First-principles data

Compound; Space group; Case; Method; Remark; Result; observed
TiNiGeSi; Pmn21; (100) surface, 7.7 Å film; r2SCAN; -; "average nearest-neighbor distance 2.406 angstrom; slab thickness between the outermost nuclei 6.158 angstrom; smallest interatomic separation 2.276 angstrom"; -
zincblende CdSe; -; As_Se defect, 1 out of 16; r2SCAN; -; substitution energy 2.2 eV; -
alpha-Ti; P63/mmc; (0001) surface, 4.6 Å film; PBEsol; -; WF 4.3 eV; work function = 4.45 eV ((0001) face)
monoclinic TiHfS2Se2; P2/m; As_Se defect, 25% As doping; PBE+D3(BJ); -; "length of lattice vector a 5.762 angstrom; cell length b 3.501 angstrom; lattice constant c 6.130 angstrom; average nearest-neighbor distance at the 3-coordinate dopant site 2.625 angstrom; volume change per atom -2.660 %"; -
YAl3N4; P3m1; (11-20) surface, 6.5 Å film; PBEsol; doubtful: it includes the strain energy of another functional's geometry; surface energy per unit area 1.5 J/m²; -
trigonal Mg4GeSiO8; P3m1; Sn_Mg defect (site 2 of 2), 1 out of 8; PBE; -; "length of lattice vector a 6.268 angstrom; lattice constant c 4.913 angstrom; average nearest-neighbor distance at the 6-coordinate dopant site 2.433 angstrom; volume change per atom 7.937 %"; -
GaSe; C2/m; sheet, 1 layer; r2SCAN+D3(BJ); -; CBM depth below vacuum 3.5 eV; GaSe (phase not stated): electron affinity = 3.35 eV
tetragonal Al5As4Sb; I-4m2; Sb_i^0 defect, 30-atom supercell, referenced to the pure elements; MACE-MPA-0 (machine-learned potential); -; formation energy 3.0 eV; -
Zn4GeSiO8; I-4; neutral O interstitial, 42-atom cell; PBE; -; largest displacement of a host atom 0.750 angstrom; -
trigonal Zn3Cd3S5Se; P3m1; V_Cd^0 defect (site 2 of 3), calculated in a cell of 36 atoms; r2SCAN; doubtful: the moment doesn't fit the electron count, so bands are partly filled on this k-mesh; "total spin moment m_s of the cell 0.607 μ_B; largest local magnetic moment (spin contribution) 0.101 μ_B"; -
wurtzite ZnSe(10-10) slab; P6_3mc; 13.8 Å thick layer; HSE06@PBE; -; calculated bandgap 2.6 eV; bulk ZnSe (wurtzite, P63mc): band gap = 2.8 eV
orthorhombic Li3PS2Se2(110) slab; Fmm2; 8.7 Å thick layer; HSE06@PBE; doubtful: the step to a band edge, which was taken from another method's bands, may not hold here; calculated bandgap 3.4 eV; -
tetragonal ZrO2(100) slab; -; 3.6 Å thick layer; HSE06@PBE; -; calculated bandgap 5.4 eV; bulk ZrO2 (tetragonal, P42/nmc): band gap = 5.8 eV
PbSiC2; P3m1; (11-20) surface, 5.1 Å film; PW91; -; CBM depth below vacuum 4.2 eV; -
Sr3ZrSn2O9; Cmmm; -; PBEsol; -; ΔH_f -2.7 eV/atom; -
In3PAs2; I-4m2; (100) surface, 4.3 Å film; HSE06; -; calculated E_g (direct) 2.248 eV; bulk In3PAs2 (alloy, F-43m): band gap = 0.7 eV (0 K, transmission edge and photoluminescence)
Ge2SbAuTe5; P3m1; (11-20) surface, 4.2 Å film; LDA; -; calculated bandgap 0.3 eV; -
Ta2Si; I4/mcm; (101) surface, 9.8 Å film; PBEsol; -; calculated bandgap 0.0 eV; bulk Ta2Si (I4/mcm): band gap = 0 eV (metallic, no gap)
AlInCdS4; -; V_S^0 defect (next to 3 Cd and 1 In) in a sheet, calculated in a cell of 28 atoms; PBE; -; "thickness t measured between outermost atomic centres 9.445 angstrom; mean outward NN displacement Δr around the defect -0.219 angstrom; largest displacement of a host atom 0.952 angstrom"; -
trigonal TiTa2C3; P-3m1; -; PBEsol; -; "length of lattice vector a 3.113 angstrom; lattice constant c 7.590 angstrom; crystallographic density D_x 11.62 g cm⁻³; average nearest-neighbor distance 2.192 angstrom; smallest interatomic separation 2.180 angstrom"; -
tetragonal Ti3YBa2O8; P4/mmm; V_Ti^0 defect (5-fold site), calculated in a cell of 28 atoms; PBEsol; -; near-Fermi-level density of states (DOS, window half-width ≈ 0.4 eV) 0.273 states/eV per atom; -
monoclinic InSc3N4(010) slab; C2/m; 4.9 Å thick layer; optB88-vdW; doubtful: it includes the strain energy of another functional's geometry; surface energy per unit area 2.9 J/m²; -
Ga2AlIn3Se4Te2; -; 2D slab; r2SCAN; -; "average nearest-neighbor distance 2.547 angstrom; thickness t measured between outermost atomic centres 5.510 angstrom; length of lattice vector a 3.992 angstrom; cell length b 20.73 angstrom; average nearest-neighbor distance around Ga (CN = 4) 2.560 angstrom; average nearest-neighbor distance around Al (CN = 4) 2.510 angstrom"; -
trigonal Al2PAs; P3m1; V_Al^0 defect (next to 3 As and 1 P), 36-atom supercell, referenced to the pure elements; AM05; doubtful: it includes the strain energy of another functional's geometry; formation energy 4.1 eV; -